Simulation summary

tantalum(V) oxide (Ta2O5) (Cmmm) (+3% uniaxial strain along [100], other dimensions held) was studied in PET-OMAD-S (machine-learned potential) (remark: without LO-TO splitting), where its top zone-centre optical mode equals 778 cm⁻¹.
In experiments on FeCl2 (trigonal, R-3m), the formation enthalpy is -342 kJ/mol. 1T-iron dichloride (P-3m1) (started as octahedral (1T)) was studied in PET-OMat-S (machine-learned potential) (remark: doubtful: it includes the strain energy of another functional's geometry), where its E_f equals -0.88 eV per atom.
Experiment gives unstrained BaZr0.5Ti0.5O3 (alloy, Pm-3m) a band gap of 3.3 eV (diffuse reflectance). ordered BaZr0.5Ti0.5O3 (Pmm2) (-0.75% uniaxial strain along [001]) was studied in r2SCAN, where its calculated band gap equals 2.76 eV.
In the lab, CaSe (Fm-3m) shows a band gap of 3.85 eV (NaCl type, single crystal, 2 K, indirect, X conduction band to Gamma valence band). rock-salt calcium monoselenide (Fm-3m) was studied in HSE06, where its calculated band gap equals 3.14 eV.
Within PBE, Fe4GaS8 (F-43m) (remark: not the ground state) is found to have a net spin moment of 0.54 Bohr magnetons per atom.
In the lab, SiO2 (C2221) shows a = 5.034, b = 8.755, c = 8.212 Å (diffraction, on the paper's own axes) and a density of 2.26 g/cm³ (α-tridymite). Within PBEsol, orthorhombic tridymite (silicon(IV) oxide) (C2221) is found to have a unit cell dimension a of 4.990 Å, a lattice constant b of 8.840 Å, a c-axis length of 8.322 Å, a D_calc of 2.174 g/cm^3 and an average nearest-neighbour interatomic distance of 1.614 Å.
ReSTe (P-6m2) was studied in PBE+rVV10L, where its net spin moment equals 0.07 Bohr magnetons per atom.
Within PET-OMat-S (machine-learned potential), CoRu (P3m1) (-2% biaxial strain in the (0001) plane) is found to have an E_strain of 15.18 meV per atom and a ⟨σ∥⟩ (tension positive) of -10.48 GPa.